First-principles data

Within PBE+U, MnPS₃ in #12 is found to have a spin magnetic moment of Mn of 4.48 Bohr magnetons. Experiment gives it an ordered moment of 4.43 μB (for Mn, by neutron diffraction).

chalcopyrite MnGeP₂ was studied in rev-vdW-DF2, where its spin magnetic moment of Mn equals 3.33 Bohr magnetons.

Within r2SCAN0, orthorhombic TbMnO₃ (remark: 4f moments left out) is found to have a spin magnetic moment of Mn of 3.32 Bohr magnetons. When it is measured, the ordered moment is 3.95 μB (for Mn, the largest moment in an elliptical cycloid, at 12 K, by neutron diffraction, on a powder).

α-MnMoO4 in C2/m was studied in AM05, where its spin magnetic moment of Mn equals 3.89 Bohr magnetons.

Within OFR2, thiospinel MnCr₂S₄ is found to have a spin magnetic moment of Mn of 3.90 Bohr magnetons and a spin magnetic moment of Cr of 2.53 Bohr magnetons. As measured, it has an ordered moment of 4.7 μB (for Mn, at 4.2 K, by neutron diffraction) and an ordered moment of 3 μB (powder, for Cr, 4.2 K, neutron diffraction).

Within rev-vdW-DF2, MnSn2 in I4/mcm is found to have a spin magnetic moment of Mn of 2.57 Bohr magnetons. In the lab, it shows an ordered moment of 2.33 μB (for Mn).

Cu2Sb-type Mn₂Sb was studied in HSEsol, where its spin magnetic moment of Mn equals 4.50 Bohr magnetons. Experiment gives it an ordered moment of 2.1 μB (for Mn, site I, neutron diffraction).

MnB₄ in #14 was studied in BEEF-vdW, where its spin magnetic moment of Mn equals 0.00 Bohr magnetons.